{"formula": "NiCoO2", "sg": "R-3m", "xc": "rigid-ion Morse (force field)", "lowest optical phonon at the zone centre (negative if imaginary) [cm⁻¹]": -157.9}
{"formula": "Cs4ClBr3", "sg": "Pm-3m", "xc": "optB88-vdW", "formation energy [eV/atom]": -2.13}
{"formula": "Hf4RhAg", "sg": "P4/mmm", "xc": "MACE-MPA-0 (machine-learned potential)", "highest zone-centre vibration of the computed cell [cm⁻¹]": 160.8}
{"formula": "Pt3TeS5", "sg": "Cm", "case": "-1.5% [010] uniaxial strain", "xc": "HSE06+D3(BJ)", "energy relative to the unstrained cell [meV/atom]": 2.153, "uniaxial stress, positive in tension [GPa]": -2.529}
{"formula": "InAl2NAs2", "sg": "I-4m2", "xc": "DFT (r2SCAN)", "volume [Å³/atom]": 19.1}
{"formula": "Sn2ZrS4Se2", "sg": "P3m1", "xc": "r²SCAN+D3(BJ)", "remark": "without LO-TO splitting", "highest zone-center phonon [cm-1]": 349}
{"formula": "HfZrCN", "sg": "R3m", "xc": "DFT (r2SCAN)", "lattice constant a [Å]": 3.264, "lattice constant c [Å]": 16.02, "density [g/cm³]": 9.967, "mean distance to the nearest neighbour [Å]": 2.296}
{"formula": "Sn3Se4Te2", "sg": "P3m1", "case": "under 2 GPa", "xc": "MS-PBEl", "density of states within about 0.2 eV of the Fermi level [states/eV per atom]": 0.195}
{"formula": "Ti2Nb2C3", "sg": "I4/mmm", "xc": "DFT-PBEsol", "density of states within about 0.2 eV of the Fermi level [states/eV per atom]": 0.581, "shear modulus (Hill average) [GPa]": 137.7, "Young's modulus (Hill average) [GPa]": 347.5, "elastic constant C11 [GPa]": 513.6, "elastic constant C12 [GPa]": 143.9, "elastic constant C13 [GPa]": 118.0}
{"formula": "NiCoS2", "sg": "P-4m2", "xc": "SOGGA", "remark": "not the ground state", "calculated band gap [eV]": 0.00}
{"formula": "Zr2Ir3Cd2", "sg": "R-3m", "case": "-2.4% uniaxial strain along [1-100]", "xc": "DFT-PBEsol", "lowest optical phonon at the zone centre (negative if imaginary) [cm⁻¹]": 70.76}
{"formula": "Rh2AuGe", "sg": "P4/mmm", "case": "on the lattice of Rh2CuGe", "xc": "DFT-PBEsol", "lowest optical phonon at the zone centre (negative if imaginary) [cm⁻¹]": 36.29}
{"formula": "HfNbMo2N4", "sg": "P2/m", "xc": "DFT-PBEsol", "remark": "without LO-TO splitting", "highest zone-center phonon [cm-1]": 611}
{"formula": "In5GaP4Sb2", "sg": "C222", "xc": "DFT (r2SCAN)", "volume [Å³/atom]": 27.6}
{"formula": "Li2BaSe2", "sg": "P-3m1", "xc": "PBEsol+D3(BJ)", "remark": "doubtful", "electron effective mass [m_e]": 0.59}
{"formula": "Bi2S2Te", "sg": "C2/m", "case": "+1.5% [100] uniaxial strain", "xc": "PET-OMat-S+D3(BJ) (machine-learned potential)", "energy relative to the unstrained cell [meV/atom]": 0.819, "uniaxial stress, positive in tension [GPa]": 0.636}
{"formula": "Sc2STeSe", "sg": "P2/m", "xc": "DFT (r2SCAN)", "electron effective mass [m_e]": 0.41}
{"formula": "SrLaAg2Ga2", "sg": "P-3m1", "xc": "WC", "density of states within about 0.2 eV of the Fermi level [states/eV per atom]": 0.946}
{"formula": "Cu2GeS3", "sg": "P31m", "xc": "DFT-PBEsol", "density of states within about 0.4 eV of the Fermi level [states/eV per atom]": 0.417, "energy relative to the Cmc21 structure [meV/atom]": 83.21}
{"formula": "CdPbSTe", "sg": "Pmm2", "xc": "PET-OMAD-S (machine-learned potential)", "formation energy [eV/atom]": -0.37}
{"formula": "ordered In0.5Al0.5N", "sg": "P3m1", "case": "+0.8% [1-100] uniaxial strain", "xc": "DFT (r2SCAN)", "lattice constant a [Å]": 3.327, "lattice constant c [Å]": 5.448, "density [g/cm³]": 5.430, "mean distance to the nearest neighbour [Å]": 1.952, "shortest distance from Al to its first shell of neighbours [Å]": 1.860, "longest distance from Al to its first shell of neighbours [Å]": 1.997}
{"formula": "cubic perovskite BaMoO3", "case": "+1% [001] uniaxial strain", "xc": "OFR2", "density of states within about 0.2 eV of the Fermi level [states/eV per atom]": 0.381, "energy relative to the unstrained cell [meV/atom]": 0.469, "uniaxial stress, positive in tension [GPa]": 1.699}
{"formula": "delafossite PtCoO2", "xc": "MS2", "calculated band gap [eV]": 0.00, "experimental value": "band gap = 0 eV (delafossite 3R, metallic, no gap)"}
{"formula": "MgAl2Se4", "sg": "I-42m", "xc": "DD-r²SCANH", "calculated smallest direct gap [eV]": 3.879}
{"formula": "MgScGe2", "sg": "P4/mmm", "xc": "AM05", "formation energy [eV/atom]": -0.48}
{"formula": "Ac2Lu2Te5S", "sg": "Cm", "xc": "DFT (r2SCAN)", "lattice constant a [Å]": 13.96, "lattice constant b [Å]": 4.307, "lattice constant c [Å]": 10.98, "density [g/cm³]": 7.418, "mean distance to the nearest neighbour [Å]": 2.998, "β of the conventional cell [°]": 91.72}
{"formula": "InGaAl2N3P", "sg": "Pm", "xc": "DFT (LDA)", "formation energy [eV/atom]": -0.66}
{"formula": "ZnCd4S2Se3", "sg": "R3m", "case": "(0001)-plane biaxial strain: -2%", "xc": "DFT (r2SCAN)", "volume [Å³/atom]": 25.6}
{"formula": "Ca2CdWO6", "sg": "R3", "xc": "DFT (r2SCAN)", "remark": "doubtful: two programs disagree under PBEsol", "hole mass (harmonic mean over directions) [m_e]": 2.134}
{"formula": "Zr3Au2Ga", "sg": "P4/mmm", "xc": "DFT (LDA)", "density of states within about 0.2 eV of the Fermi level [states/eV per atom]": 0.765}
{"formula": "MgY2O4", "sg": "Imma", "xc": "hybrid DFT (HSE06)", "calculated smallest direct gap [eV]": 5.212, "shear modulus (Hill average) [GPa]": 41.74, "Young's modulus (Hill average) [GPa]": 113.4, "Poisson's ratio (Hill average)": 0.359, "longitudinal speed of sound in a polycrystal [km/s]": 6.465, "transverse speed of sound in a polycrystal [km/s]": 3.034}
{"formula": "BeZnTe2", "sg": "I-42d", "xc": "PET-OMat-S+D3(BJ) (machine-learned potential)", "volume [Å³/atom]": 24.8}